DFT results

## hexagonal ScIn2P2As (space group P-6m2), pressurized to 4.5 GPa
r2SCAN meta-GGA results
DOS within ~0.2 eV of EF: 0.152 states/eV per atom

## trigonal CdPbAsCl (space group P3m1), with the lattice vectors of CdPbPCl
RPBE results
DOS within ~0.2 eV of EF: 0.198 states/eV per atom

## tetragonal YHfRu2 (space group P4/mmm), -3.6% equibiaxial strain in (001)
PW91 results
DOS within ~0.2 eV of EF: 0.420 states/eV per atom
mean carrier speed at the Fermi energy: 6.617 10⁵ m/s

## orthorhombic CoNiSi2 (space group Pmc21), pressurized to 9 GPa
DFT (PBE) results
DOS within ~0.2 eV of EF: 0.326 states/eV per atom

## tetragonal HfCoNiSi2 (space group I-4m2)
r2SCAN meta-GGA results
DOS within ~0.2 eV of EF: 0.716 states/eV per atom

## Heusler Co2FeIn (space group Fm-3m)
DFT (PBE) results
remark: doubtful
DOS within ~0.2 eV of EF: 0.369 states/eV per atom
spin polarization near the Fermi level: 13.58 %

## MgCNi3 (space group Pm-3m), at 9 GPa
LDA (VWN) results
DOS within ~0.2 eV of EF: 0.848 states/eV per atom

## Pt2Co3Ge2Si3 (space group P3m1)
DFT (PBEsol) results
DOS within ~0.2 eV of EF: 0.863 states/eV per atom
spin polarization near the Fermi level: -37.05 %
largest single-site spin moment (m_max): 1.112 Bohr magnetons

## orthorhombic Ta2NbWMo2 (space group Cmm2)
DFT (PBEsol) results
DOS within ~0.2 eV of EF: 0.659 states/eV per atom

## B2 ZrCu
PBE+SOC results
DOS within ~0.2 eV of EF: 1.397 states/eV per atom
mean carrier speed at the Fermi energy: 2.950 10⁵ m/s

## hexagonal NbCrSe2 (space group P-6m2), +1% equibiaxial strain in (10-10)
DFT (PBEsol) results
remark: not the ground state
DOS within ~0.2 eV of EF: 0.410 states/eV per atom
mean carrier speed at the Fermi energy: 3.338 10⁵ m/s
spin polarization near the Fermi level: 37.61 %
largest single-site spin moment (m_max): 3.463 Bohr magnetons
strain energy: 2.823 meV atom⁻¹
average in-plane stress (tensile positive): 2.268 GPa

## trigonal SrCu2Sb2 (space group P-3m1)
r2SCAN meta-GGA results
DOS within ~0.2 eV of EF: 0.455 states/eV per atom

## Co2Ni2Cu (space group R3m)
DFT-LDA results
DOS within ~0.2 eV of EF: 1.034 states/eV per atom
spin polarization near the Fermi level: -67.80 %
largest single-site spin moment (m_max): 1.620 Bohr magnetons

## cubic Sr2CuAsO6 (space group Fm-3m), with the lattice vectors of Sr2CuSbO6
DFT (PBE) results
DOS within ~0.2 eV of EF: 0.709 states/eV per atom

## hexagonal CaGe2 (space group P6/mmm), with the lattice vectors of EuGe2
DFT-LDA results
DOS within ~0.2 eV of EF: 0.384 states/eV per atom
mean carrier speed at the Fermi energy: 7.743 10⁵ m/s

## trigonal TiPt2S6 (space group P-3m1)
DFT (PBE) results
DOS within ~0.2 eV of EF: 0.171 states/eV per atom

## trigonal Cu2CdSnO4 (space group P-3m1), pressurized to 8 GPa
PBE+U+D3(BJ) results
DOS within ~0.2 eV of EF: 0.499 states/eV per atom
largest single-site spin moment (m_max): 0.003 Bohr magnetons

## Nb2AlC MAX phase (space group P63/mmc)
DFT-LDA results
DOS within ~0.2 eV of EF: 0.404 states/eV per atom

## rhombohedral CoNiO4 (space group R-3m), -3% [11-20] uniaxial strain
PBE+D3(BJ) results
DOS within ~0.2 eV of EF: 0.386 states/eV per atom
spin polarization near the Fermi level: -74.94 %
largest single-site spin moment (m_max): 0.747 Bohr magnetons
strain energy: 8.316 meV atom⁻¹
stress along the uniaxial loading direction (positive for tension): -8.524 GPa

## trigonal SnTi3C2Ge2 (space group P3m1)
DFT-LDA results
DOS within ~0.2 eV of EF: 0.496 states/eV per atom

## Ti4C3 (space group R-3m)
DFT (PBEsol) results
DOS within ~0.2 eV of EF: 0.743 states/eV per atom

## Ta2CSi (space group R-3m)
revTPSS results
DOS within ~0.2 eV of EF: 0.649 states/eV per atom
mean carrier speed at the Fermi energy: 5.240 10⁵ m/s

## γ-Ni, -0.8% [001] uniaxial strain
DFT-LDA results
DOS within ~0.2 eV of EF: 1.685 states/eV per atom
mean carrier speed at the Fermi energy: 2.816 10⁵ m/s
spin polarization near the Fermi level: -78.78 %
largest single-site spin moment (m_max): 0.639 Bohr magnetons
experiment: unstrained Ni (Fm-3m): ordered moment 0.62 μB (for Ni, neutron scattering)

## rhombohedral HgCuSTe (space group R3m)
DFT-LDA results
DOS within ~0.2 eV of EF: 0.610 states/eV per atom

## orthorhombic TaNb2C3 (space group Immm), -3.6% equibiaxial strain in (100), other strain components zero
PW91 results
DOS within ~0.2 eV of EF: 0.316 states/eV per atom

## triclinic CuC2N2S2 (space group P-1), +2% equibiaxial strain in (010)
PBE+D3(BJ) results
DOS within ~0.2 eV of EF: 0.247 states/eV per atom
strain energy: 0.612 meV atom⁻¹
average in-plane stress (tensile positive): 0.390 GPa

## 1T-TiSe2 (space group P-3m1), -1% equibiaxial strain in (0001)
rev-vdW-DF2 results
remark: doubtful: the average over energy may be far from the value at the Fermi level itself, and can even change the other way
DOS within ~0.2 eV of EF: 0.340 states/eV per atom

## VTaNbC3 (space group P3m1)
r2SCAN meta-GGA results
DOS within ~0.2 eV of EF: 0.396 states/eV per atom

## Ag3As (space group Pmm2), +2% biaxial strain in the (001) plane
DFT (PBEsol) results
DOS within ~0.2 eV of EF: 0.288 states/eV per atom
mean carrier speed at the Fermi energy: 7.892 10⁵ m/s
strain energy: 4.576 meV atom⁻¹
average in-plane stress (tensile positive): 2.085 GPa

## hexagonal Ba2Hf2Se3Te3 (space group P-6m2)
MS2 results
DOS within ~0.2 eV of EF: 0.241 states/eV per atom

## orthorhombic Pt3Cd3In2 (space group Pmm2)
DFT-LDA results
DOS within ~0.2 eV of EF: 0.353 states/eV per atom

## monoclinic Ti5Te2Se2 (space group C2/m)
DFT (PBEsol) results
DOS within ~0.2 eV of EF: 0.710 states/eV per atom